Computed values

HfZnAl (Imma, orthorhombic); r2SCAN, with independent particles; film's extinction coefficient k at 365 nm 2.75; film's refractive index n at 365 nm 2.77
scheelite-type SrMoO4 (I41/a); Boltzmann equation in the hybrid HSE06; share of the lattice thermal conductivity that is tunnelling between modes at 300 K by the Boltzmann equation in HSE06 9.40 %; ratio of the best direction's lattice thermal conductivity to the worst's at 300 K by the Boltzmann equation in HSE06 1.15; lattice thermal conductivity in its worst direction at 300 K by the Boltzmann equation in HSE06 2.76 W/(m K); mean width of the phonons, as a share of their frequency, at 300 K by the Boltzmann equation in HSE06 2.26 %; mean lattice thermal conductivity in HSE06 at 300 K 3.04 W/(m K) [experimental value: thermal conductivity 4.16 W/(m K) (along c, 295 K, quoted from Flournoy and Brixner 1965)]
Gd3MgO (Pm-3m, cubic); r2SCAN, Reuss's bound at 300 K; Reuss bulk modulus at 300 K by r2SCAN 62.8 GPa
HgInAsSe (R3m, rhombohedral); DFT-r2SCAN; volume 29.0 Å³/atom